{"compound": "BSb", "space_group": "F-43m", "system": "(110) surface, 5.6 Å film", "method": "PBE", "work function [eV]": 5.09}
{"compound": "rock-salt YSb(001) slab", "system": "12.4 Å thick film", "method": "PBE", "work function [eV]": 4.09}
{"compound": "tetragonal Au(001) slab", "space_group": "I4/mmm", "system": "5.7 Å thick film", "method": "PBE", "work function [eV]": 4.80, "expt.": "Au (fcc, Fm-3m): work function = 5.47 eV (single crystal, (001) face)"}
{"compound": "Ni3Te2", "space_group": "P21/m", "system": "(010) surface, 3.7 Å film", "method": "PBEsol", "work function [eV]": 4.72}
{"compound": "orthorhombic HfWO4(010) slab", "space_group": "Cmmm", "system": "13.9 Å thick film", "method": "PBEsol", "work function [eV]": 3.66}
{"compound": "trigonal Zr2TiN3(10-10) slab", "space_group": "P-3m1", "system": "8.2 Å thick film", "method": "PBEsol", "work function [eV]": 3.68}
{"compound": "TaWGe2Si2", "system": "slab cut parallel to the (100) plane, around 8 Å in thickness, indices relative to the ordered structure's axes, outermost Ge exchanged for Zr", "method": "PBE", "work function [eV]": 3.12}
{"compound": "Ni", "system": "slab cut parallel to the (10-10) plane, thickness of about 9 Å, with substitution of the outermost Ni by Cu", "method": "PBE", "work function [eV]": 4.88}
{"compound": "orthorhombic ordered TaAs0.5P0.5(010) slab", "space_group": "Imm2", "system": "10.2 Å thick film", "method": "RPBE", "work function [eV]": 4.55}
{"compound": "monoclinic Ti3Cr2N5(100) slab", "space_group": "C2/m", "system": "8.5 Å thick film", "method": "PBEsol", "work function [eV]": 3.67}
{"compound": "B20 MnSi(001) slab", "system": "6.7 Å thick film", "method": "LDA", "work function [eV]": 4.60}
{"compound": "monoclinic Ni3Al4(001) slab", "space_group": "C2/m", "system": "18.6 Å thick film", "method": "r2SCAN", "work function [eV]": 4.77}
{"compound": "tetragonal PbRuO4(100) slab", "space_group": "P-42_1m", "system": "9.5 Å thick film", "method": "PBEsol", "work function [eV]": 5.36}
{"compound": "cubic CdSe(001) slab", "space_group": "Fm-3m", "system": "8.6 Å thick film", "method": "PBEsol+D3(BJ)", "work function [eV]": 5.18}
{"compound": "MgAg2La", "system": "(110) film, about 10 Å thick (on the ordered crystal's own axes), with Y for the outermost La", "method": "PBEsol", "work function [eV]": 3.31}
{"compound": "beta-brass (CuZn)", "system": "(110) surface, 8.2 Å thick film", "method": "PBE+D3", "work function [eV]": 4.63}
{"compound": "WSn2", "space_group": "P6222", "system": "(0001) surface, 5.0 Å film", "method": "PBE", "work function [eV]": 4.37}
{"compound": "tetragonal LaNi2SiGe(110) slab", "space_group": "I4mm", "system": "8.2 Å thick film", "method": "PBEsol", "work function [eV]": 3.87}
{"compound": "NiAl2", "system": "(001) film, about 12 Å thick ({001} on the underlying tetragonal axes), with Sn for the outermost Al", "method": "r2SCAN", "work function [eV]": 4.77}
{"compound": "hexagonal AgAl3(11-20) slab", "space_group": "P-6m2", "system": "13.0 Å thick film", "method": "LDA", "work function [eV]": 4.21}
{"compound": "Sb2SeTe2", "system": "Br-on-Se substitution in a sheet, biaxial strain ε∥ = +0.75%, Br doping level 25%", "method": "HSE06", "remark": "doubtful", "work function [eV]": 4.51}
{"compound": "tetragonal IrCoAl2(110) slab", "space_group": "P4/mmm", "system": "6.2 Å thick film", "method": "PBEsol", "work function [eV]": 5.00}
{"compound": "bcc V(110) slab", "system": "10.5 Å thick film", "method": "PBE", "work function [eV]": 4.77, "expt.": "V (Im-3m): work function = 4.4 eV"}
{"compound": "L12 TiPt3", "space_group": "Pm-3m", "system": "(111) surface, 11.3 Å film", "method": "optB88-vdW", "work function [eV]": 5.43, "expt.": "work function = 5.02 eV (single crystal, (111) face, ultraviolet photoelectron spectroscopy)"}
{"compound": "IrCo", "space_group": "R-3m", "system": "(11-20) surface, 8.0 Å film", "method": "PBE", "remark": "not the ground state", "work function [eV]": 4.57}
{"compound": "rhombohedral InBiPCl", "space_group": "R3m", "system": "two-dimensional structure, 2-layer-thick film", "method": "PBE+D3", "remark": "doubtful", "work function [eV]": 5.52}
{"compound": "CdSnCl6", "system": "neutral Sn vacancy in a sheet, simulation box of 32 atoms", "method": "PBE", "work function [eV]": 6.70}
{"compound": "monoclinic CuF2", "space_group": "P21/c", "system": "(010) surface, 11.6 Å film", "method": "r²SCAN+D3(BJ)", "work function [eV]": 7.36}
{"compound": "rhombohedral TiVC2(10-10) slab", "space_group": "R-3m", "system": "4.3 Å thick film", "method": "PBE", "work function [eV]": 4.26}
{"compound": "hexagonal RuIr(11-20) slab", "space_group": "P-6m2", "system": "8.2 Å thick film", "method": "PBE", "work function [eV]": 4.74}
{"compound": "ordered Sn0.5Si0.5O2", "system": "slab cut parallel to the (010) plane, t_film ≈ 10 Å, surface ∥ parent {110}_tet, S replacing the outermost O", "method": "PBEsol", "work function [eV]": 5.51}
{"compound": "BAs", "system": "neutral B vacancy in a sheet, simulation box of 32 atoms", "method": "PBEsol", "remark": "doubtful", "work function [eV]": 5.22}